| compound | space group | case | theory | remark | result | lab value |
|---|---|---|---|---|---|---|
| Zr5C2N3(100) surface | C2/m | t_film = 3.6 Å | DFT-PBEsol | - | work function 2.77 eV | - |
| SnSi3 | P3m1 | (11-20) surface, 8.1 Å film, hydrogen-capped | SevenNet-0 (machine-learned potential) | - | surface energy relative to the bulk and H2 molecules 0.027 J/m² | - |
| GaSb (gallium antimonide) | P3m1 | point defect Va_{Ga}⁰, 36-atom supercell, Ga-rich conditions | SCAN | doubtful: it includes the strain energy of another functional's geometry | formation energy 2.37 eV | - |
| diamond cubic silicon(110) surface | - | d_slab = 5.8 Å, hydrogen termination | DFT (LDA) | - | ionization energy 4.96 eV | - |
| HfZrSe6 | - | sheet | WC | doubtful | electron affinity 5.06 eV | - |
| Si2CGe | P3m1 | N substituting for C, 1 in 9 | DFT-PBE | - | density of states within about 0.4 eV of the Fermi level 0.220 states/eV per atom | - |
| D019 Zr3Al(0001) surface | - | t_film = 10.0 Å | DFT-PBEsol | - | density of states within about 0.2 eV of the Fermi level 1.514 states/eV per atom | - |
| Sb2Te3 (antimony(III) telluride) | Pnma | - | r2SCAN+D3(BJ) | doubtful: it includes the strain energy of another functional's geometry | formation energy -0.09 eV/atom | Sb2Te3 (R-3m): formation enthalpy -59.05 kJ/mol (powder, 298 K, EMF with glycerol electrolyte) |
| WSeTe | P63mc | point defect Cu_{i}⁰, 24-atom supercell, elemental reference states | DFT (LDA) | doubtful: it includes the strain energy of another functional's geometry | formation energy 1.52 eV | - |
| Ba2CuHgS4 | P4/mmm | point defect Hg_{S}⁰ (5-fold site), 32 atoms per supercell | DFT-PBE | doubtful | density of states within about 0.4 eV of the Fermi level 0.146 states/eV per atom | - |
| Hf3InN4 | Pm-3m | neutral Hf vacancy, 64-atom cell | DFT-PBEsol | - | mean outward shift of the defect site's first shell of neighbours 0.080 Å; largest shift of a host atom 0.136 Å | - |
| Heusler MnRh2Ge | Fm-3m | (110) surface, 4.3 Å film | PW91 | - | net magnetic moment 1.12 μB/atom | - |
| AuAg | R-3m | (11-20) surface, 7.3 Å film | DFT-PBE | - | mean distance to the nearest neighbour 2.859 Å; distance between the film's outermost nuclei 5.787 Å; shortest distance between two atoms 2.833 Å | - |
| In6AsP2Sb3(10-10) surface | P31m | t_film = 20.1 Å | r2SCAN+D4 | - | electron affinity 4.41 eV | - |
| ordered Sn0.25Si0.25Ge0.5(110) surface | I-42d | d_slab = 8.4 Å, hydrogen termination | DFT (LDA) | - | ionization energy 4.38 eV | - |
| HfZrTaNb2N5 | Imm2 | - | DFT-PBE | - | formation energy -1.29 eV/atom | - |
| MgMn6Ga3As3 | P-6m2 | - | DFT (LDA) | - | calculated band gap 0.00 eV | - |
| Co2Ni3Si10 | Immm | - | PET-OMat-S (machine-learned potential) | - | formation energy -0.42 eV/atom | - |
| Bi2Sb6SeS11 | Pm | - | MACE-MPA-0 (machine-learned potential) | doubtful: it includes the strain energy of another functional's geometry | energy of mixing from BiSb3Se6 and BiSb3S6 in the Cm structure -0.471 meV/atom | - |
| Mg4H2O5 | P-3m1 | - | r2SCAN+rVV10 | - | mean electron effective mass 0.42 m_e | - |
| MnFeP2Te6 | R3 | sheet, 1 layer | HSEsol | - | net magnetic moment 0.42 μB/atom | - |
| t-zirconium dioxide(100) surface | - | t_film = 5.4 Å | HSE06@PBE | - | calculated band gap 4.39 eV | bulk ZrO2 (tetragonal, P42/nmc): band gap 5.8 eV |
| TiSnS4 | Imma | (110) surface, 5.0 Å film | DFT-PBE | - | ionization energy 6.00 eV | - |
| ordered CdSe0.5Te0.5 | P3m1 | point defect Se_{Te}⁰, 36-atom supercell, elemental reference states | PBE+D4 | doubtful: it includes the strain energy of another functional's geometry | formation energy -0.30 eV | - |